Calculated properties

We ran DFT-LDA on monoclinic W3HfSi5 in Cm and found that its volume is 14.5 Å³ per atom. We ran PET-OMat-S+D3(BJ) (machine-learned potential) on rhombohedral Zn2SeTe in R3m and found that its elastic constant C44 is 18.93 GPa, its Poisson's ratio (Hill average) is 0.315, its longitudinal speed of sound in a polycrystal is 3.895 km/s, its transverse speed of sound in a polycrystal is 2.025 km/s and its elastic Debye temperature is 229.5 K. When unstrained SiO2 (P63/mmc) is measured, the volume is 15.23 Å³/atom (diffraction). When β-tridymite silica (-1% axial strain in the [1-100] direction) is calculated with Tersoff (force field), the volume is 18.2 Å³ per atom. Experimentally, unstrained TiO2 (rutile, P42/mnm) has a smallest direct gap of 3.2 eV. We ran GLLB-SC on rutile (titanium dioxide) (uniaxial [001] strain of +2.4%, laterally clamped) and found that its theoretical smallest direct gap is 3.658 eV. We ran DFT (PBEsol) on Na2ZnPbO4 in C2221 and found that its hole mass (harmonic mean over directions) is 0.954 m_e. We ran DFT (PBEsol) on orthorhombic SnPb2S3 in Immm ((001) biaxial strain, ε = +1.5%) and found that its volume is 25.5 Å³ per atom. We ran DFT (PBEsol) on Sr2ZrRuO6 in I4/m (at 1.5 GPa) and found that its volume is 12.7 Å³ per atom. When OsSi (P213) is measured, the formation enthalpy is -65.2 kJ/mol (298 K). We ran DFT (PBEsol) on B20 osmium monosilicide and found that its formation energy is -0.40 eV per atom.